Computed values

| Formula | Space group | Case | expt. | Functional | Remark | Theoretical smallest direct gap [eV] |
|---|---|---|---|---|---|---|
| K2CdSe2O6 | R-3m | -1% biaxial strain in the (0001) plane | - | HSE06@PBE | - | 5.508 |
| ScZnInC2 | P-4m2 | - | - | PBEsol | - | 0.427 |
| BaPbHf2O6 | P4/mmm | under biaxial strain of -0.8% in the (001) plane | - | PBEsol | - | 3.590 |
| SrMg2Bi2 | P-3m1 | on the lattice of BaMg2Bi2 | - | HSE06@PBE | - | 0.774 |
| WSiGe | P3212 | uniaxially strained by +0.75% along [0001] | - | r2SCAN+D3(BJ)-ATM | doubtful: the gap is so narrow that the bands may be crossed or inverted | 0.594 |
| Y9Sc2InN12 | C2/m | - | - | RPBE | - | 1.095 |
| t-ZrO2 | - | P = 4 GPa | ZrO2 (tetragonal, P42/nmc): smallest direct gap = 5.87 eV (film, nanostructure, 5 nm layers in Al2O3 nanolaminate, Al2O3 absorption subtracted, optical transmission and reflection) | GW (G₀W₀@PBE) | - | 5.632 |
| LaAgOS | I-4m2 | - | - | PBE | - | 1.625 |
| FeSi-type RuSi | - | P = 6 GPa | RuSi (P213) at ambient pressure: band gap = 0.26 eV (electrical transport) | PBEsol0 | doubtful: the step to a band edge, which was taken from another method's bands, may not hold here | 1.428 |
| BaPbHfZrO6 | Pmmm | +2% axial strain along [010] at fixed cross-section | - | HSE06@PBE | - | 4.815 |
| cubic K2SiF6 | - | uniaxially strained by +1.5% along [111] | unstrained K2SiF6 (Fm-3m): optical gap = 9.6 eV (powder, 7.3 K, exciton peak in synchrotron VUV luminescence excitation spectrum) | LDA | - | 7.770 |
| WMoS4 | P-6m2 | uniaxially strained by +2.4% along [11-20] | unstrained WMoS4 (alloy, P63/mmc): smallest direct gap = 1.85 eV (photoluminescence) | GFN1-xTB (tight binding) | - | 1.015 |
| HfSn3O8 | Immm | - | - | PBE | - | 1.487 |
| Cu3VSeS3 | R3m | under biaxial strain of +2.25% in the (0001) plane | - | PBE0 | - | 3.101 |
| Mg2AsI | R3m | under biaxial strain of +1.5% in the (0001) plane | - | HSE06@PBE | - | 1.476 |
| MgCd2Zn3O6 | Cm | (100) biaxial strain, ε∥ = +3.6%, ε⊥ = 0 | - | HSE06@PBE | - | 2.010 |